Simulation summary

PBEsol+SOC run on FeCu7 intermetallic (#139) finished: net magnetization = 0.36 μB/atom
HSE06+D3 run on C5H13Cl3N2Zn (#4) finished: a-axis lattice constant = 6.948 angstrom, unit-cell edge length b = 8.068 angstrom, c lattice constant = 9.623 angstrom, calculated density = 1.741 g/cm³, average nearest-neighbor distance = 1.259 angstrom, β (conventional cell) = 105.1 deg [observed: a = 7.038, b = 8.117, c = 9.754 Å (293 K, X-ray diffraction, on the paper's own axes)]
SevenNet-0 (machine-learned potential) run on D03 AlCu3, -1.5% biaxial strain in the (110) plane finished: strain energy = 3.263 meV/atom, mean in-plane stress σ_∥ (positive = tensile) = -2.952 GPa
r²SCAN+rVV10 run on SnZnSSe (P3m1), +1% biaxial strain in the (0001) plane finished: directionally averaged hole effective mass (harmonic mean) = 0.405 m0, strain energy = 1.728 meV/atom, mean in-plane stress σ_∥ (positive = tensile) = 1.109 GPa
r2SCAN run on Ba2BiBr (R-3m), -2% biaxial strain in the (0001) plane finished: strain energy = 4.600 meV/atom, mean in-plane stress σ_∥ (positive = tensile) = -0.817 GPa
r2SCAN run on Pb3Se2SnTe2 (#160) finished: calculated E_gap = 0.63 eV
r2SCAN run on L12 Co3Pt, -1.6% biaxial strain in the (110) plane finished: density of states within about 0.2 eV of the Fermi energy = 0.814 states/eV per atom, mean magnitude of the group velocity on the Fermi surface = 3.683 10⁵ m/s, electron spin polarization in an energy window around E_F = -67.12 %, largest local spin magnetic moment μ_spin = 2.045 μB
HSE06+D3(BJ) run on C8H20Cu2I2N4S4 (#2), at 0.5 GPa finished: calculated minimum direct band gap = 3.201 eV
PET-OMat-S+D3(BJ) (machine-learned potential) run on ordered In0.75Ga0.25N (#166), at 5 GPa finished: atomic volume = 11.6 Å3/atom
HSE06 run on CaIn2GeO6 (R-3) finished: atomic volume = 13.3 Å3/atom
r2SCAN run on Ta6CuAu intermetallic (#123), on the lattice of Ta6AgAu finished: average nearest-neighbor distance = 2.837 angstrom, average distance from the Cu site to its 14 nearest neighbors = 3.003 angstrom
r²SCAN+rVV10 run on C6H23N3NiO7Se (#2), on the lattice of C6H23N3NiO7S finished: net magnetization = 0.05 μB/atom
r2SCAN run on Al2FeIr2MnNb2 (#115) finished: density of states within about 0.2 eV of the Fermi energy = 0.183 states/eV per atom, electron spin polarization in an energy window around E_F = 75.58 %, shear modulus (VRH average) = 108.6 GPa, Hill-averaged Young's modulus = 281.0 GPa, elastic stiffness coefficient c11 = 381.6 GPa, elastic stiffness coefficient c12 = 134.6 GPa
PBEsol run on Ca2Ag2MnNi7 intermetallic (#6) finished: atomic volume = 13.8 Å3/atom
GLLB-SC run on wurtzite cadmium telluride (#186) finished: calculated E_gap = 1.37 eV [observed: CdTe (P63mc): band gap 1.47 eV (film, UV-Vis absorption)]
HSE06 run on barium iron fluoride Ba2FeF6 (#139), spins ferromagnetic finished: calculated E_gap = 3.82 eV
PBEsol run on CsCaI3 (cesium calcium iodide) (#63), on the lattice of CsPbI3 finished: calculated minimum direct band gap = 3.514 eV
r²SCAN+rVV10 run on platinum palladium vanadium silicide PtPdV6Si4 (#6), on the lattice of PtPdNi6Si4 finished: density of states within about 0.4 eV of the Fermi energy = 0.567 states/eV per atom
PBEsol run on MnAg2 intermetallic (#12), +1.5% biaxial strain in the (010) plane finished: atomic volume = 15.9 Å3/atom
HSE06 run on Ge3NiPdRu2Si (#8) (remark: doubtful: it includes the strain energy of another functional's geometry) finished: formation energy per atom = -0.49 eV atom⁻¹
r²SCAN+D3(BJ) run on VOBr2 (vanadium oxydibromide) (#71), spins ferromagnetic finished: a-axis lattice constant = 3.593 angstrom, unit-cell edge length b = 3.643 angstrom, c lattice constant = 12.74 angstrom, calculated density = 4.517 g/cm³, average nearest-neighbor distance = 2.168 angstrom
PET-MAD-S 1.6 (machine-learned potential) run on CGeSi5Sn (#16), +3% uniaxial strain along [001], other dimensions held finished: strain energy = 7.248 meV/atom, stress along the uniaxial loading direction (positive for tension) = 4.088 GPa
r2SCAN run on calcium manganese oxide CaMn2O5 (#59), +2% uniaxial strain along [001] finished: a-axis lattice constant = 3.726 angstrom, unit-cell edge length b = 11.57 angstrom, c lattice constant = 3.874 angstrom, calculated density = 4.573 g/cm³, average nearest-neighbor distance = 1.888 angstrom, shortest O nearest-neighbour distance = 1.752 angstrom
LAK run on full-Heusler Ru2SiTi finished: atomic volume = 13.7 Å3/atom